Computed values

PBEsol gives FeCo3Ni3 (P63/m) a V/N of 10.5 Å3/atom. HISS gives Hf3Zn2 (101) (P4/mmm, No. 123) (thickness t = 12.7 Å) (remark: doubtful: it includes the strain energy of another functional's geometry) a surface energy per unit area of 2.08 J m-2. HSE06 predicts that WPd3Cu2 (P4/mmm, No. 123) (remark: doubtful: it includes the strain energy of another functional's geometry) has an E_f of -0.11 eV atom⁻¹. TASK predicts that Sc6CoAg2 (Amm2, No. 38) has a density of states within about 0.4 eV of the Fermi energy of 1.120 states/eV per atom. r2SCAN predicts that the La_Ba defect (5-fold site) in Ba2OFAt (C2/m, No. 12) (substitution level 1/12) has a substitution energy E_sub of 0.05 eV. In experiments on undoped In0.5Ga0.5P (alloy, F-43m), the band gap is 1.9 eV (295 K). HSE06 predicts that the neutral V_P defect (site 4 of 4) in ordered In0.5Ga0.5P (P-4m2, No. 115) (32-atom simulation cell) (remark: doubtful: the cell, or its vacuum, may be too small for this result) has a calculated largest gap near E_F of 0.610 eV and a calculated gap between the highest occupied and lowest unoccupied levels of 0.000 eV. WC predicts that Pd2AuIn2 (P4/mbm, No. 127) (remark: doubtful: it includes the strain energy of another functional's geometry) has an E_f of -0.37 eV atom⁻¹. HSE06 predicts that Mg3YCu8 (Cm, No. 8) has a density of states within about 0.4 eV of the Fermi energy of 0.384 states/eV per atom. vdW-DF-cx gives PdNiCu (110) (I4mm, No. 107) (thickness t = 9.4 Å) a net magnetic moment μ of 0.26 μB per atom. M11 predicts that Cs2LiAgBr2Cl2 (Pmm2, No. 25) has an absorption edge at α = 10 μm⁻¹ of 9.722 eV, a 589 nm reflectivity of 4.299 %, a RI at 589 nm of 1.523, an extinction coefficient at 589 nm of 0.000, a RI at 193 nm of 1.606 and an extinction coefficient at 193 nm of 0.000. HSE06 gives the neutral V_Sc defect (next to 4 Pt, 5 Sc and 3 Sn) in Sc2PtSn (P21/m, No. 11) (32-atom simulation cell) a density of states within about 0.4 eV of the Fermi energy of 0.282 states/eV per atom. r2SCAN predicts that Pd3NiGa4 (R3, No. 146) has an E_f of -0.57 eV atom⁻¹. PBEsol gives AgCu2Al4 (R-3m, No. 166) (remark: without LO-TO splitting) an ω_max(Γ) of 320 1/cm. r²SCAN+SOC gives MoRu2 (110) (C2/m, No. 12) (thickness t = 10.5 Å) a work function Φ of 4.12 eV. In the lab, La2NiO4 (Cmce) shows an optical gap of 4.0 eV (for charge-transfer excitations, at an unstated temperature) and an ordered moment of 1.7 μB (for Ni, roughly, by neutron diffraction). PBE0 predicts that LTO La2NiO4 has a calculated largest gap near E_F of 2.826 eV, a calculated gap between the highest occupied and lowest unoccupied levels of 2.826 eV and a maximum site-projected spin moment of 1.724 μB. PET-OMat-S (machine-learned potential) predicts that the Bi_Ti defect in Ti3Sn (Pm-3m, No. 221) (substitution level 1/24) has a substitution energy E_sub of 0.99 eV. r²SCAN+rVV10 gives the Sb_Fe defect in cubic perovskite SrFeO3 (Pm-3m, No. 221) (substitution level 1/7) a substitution energy E_sub of -0.55 eV. HSE06 predicts that Ra2AuO3 (001) (Immm, No. 71) (thickness t = 6.7 Å) has a work function Φ of 1.37 eV. r²SCAN+rVV10 gives the Fe_Co defect (next to 6 Co, 2 Ge and 3 Si) in Co7Ge3Si (P3m1, No. 156) (substitution level 1/21) (remark: doubtful: it includes the strain energy of another functional's geometry) a substitution energy E_sub of 0.05 eV. SG4 gives Pd8Al (I4/mmm) a density of states within about 0.2 eV of the Fermi energy of 1.109 states/eV per atom. HSE06 gives SrLa5Au6 (010) (Cmmm, No. 65) (thickness t = 7.9 Å) a density of states within about 0.2 eV of the Fermi energy of 0.731 states/eV per atom. PET-OMat-S (machine-learned potential) predicts that the Zn_Au defect in YAu2 (I4/mmm, No. 139) (substitution level 1/18) has a substitution energy E_sub of 0.74 eV. MACE-MPA-0 (machine-learned potential) gives ordered ScMnSi0.5Ge0.5 (Pmn21, No. 31) (remark: not the ground state) an E_f of -0.61 eV atom⁻¹. mTASK predicts that ReGaSi (110) (P4/nmm, No. 129) (thickness t = 11.2 Å) has a work function Φ of 3.82 eV.